DFT results

SevenNet-l3i5 (machine-learned potential) run on Nb2CoMo6 intermetallic [C2/m, No. 12] finished: V/N = 16 Å^3/atom
HSEsol run on Pt2Cu3 intermetallic [I4/mmm, No. 139] finished: V/N = 13 Å^3/atom
SevenNet-l3i5 (machine-learned potential) run on Co4Ag3 intermetallic [I4/mmm, No. 139] finished: V/N = 14 Å^3/atom
DFT (PBEsol) run on Hf3Ti3Ni4Zn2 intermetallic [I4mm, No. 107], I4mm ordering, 78% unlike pairs finished: V/N = 15 Å^3/atom
DFT (PBEsol) run on vanadium monotelluride [Cmcm, No. 63] finished: V/N = 21 Å^3/atom; vs lab value: VTe (P63/mmc): volume 20.61 Å³/atom (diffraction)
HSE06 hybrid DFT run on bismuth tungstate [Aea2, No. 41], under biaxial strain of +1% in the (100) plane finished: V/N = 14 Å^3/atom; vs lab value: unstrained Bi2WO6 (Pca21): volume 13.55 Å³/atom (diffraction)
EAM (force field) run on Fe8Ag intermetallic [I4/mmm, No. 139] finished: V/N = 12 Å^3/atom
PET-OMat-S (machine-learned potential) run on ordered Cd0.625Hg0.375S [P3m1, No. 156], P3m1 ordering, 12% unlike pairs finished: V/N = 26 Å^3/atom
MS-B86bl run on FeB-type titanium monoboride finished: V/N = 11 Å^3/atom; vs lab value: volume 10.67 Å³/atom (diffraction)
r2SCAN meta-GGA run on wurtzite zinc selenide [P63mc, No. 186] finished: V/N = 23 Å^3/atom; vs lab value: volume 22.39 Å³/atom (diffraction)
HSE06 hybrid DFT run on PtPd2Au [P4/mmm], +2% biaxial strain in the (001) plane finished: V/N = 16 Å^3/atom
DFT (PBEsol) run on Ga3In3N3PAs2 [P1, No. 1], P = 1.5 GPa finished: V/N = 18 Å^3/atom
MACE-MPA-0+D3(BJ) (machine-learned potential) run on Sr2Ta2O7 [Cmcm] finished: V/N = 14 Å^3/atom; vs lab value: Sr2Ta2O7 (Cmc21): volume 13.84 Å³/atom (diffraction)
HSE06+D3(BJ) run on C16H6N4O4 [P21, No. 4], P = 4.5 GPa finished: V/N = 9 Å^3/atom; vs lab value: C16H6N4O4 (P21) at ambient pressure: volume 10.83 Å³/atom (100 K, diffraction)
r2SCAN meta-GGA run on CsK2Au3C6 [C2/m] finished: V/N = 26 Å^3/atom
PET-OMAD-S+D3(BJ) (machine-learned potential) run on ordered In0.25Ga0.75S [R3m, No. 160], P = 2 GPa finished: V/N = 20 Å^3/atom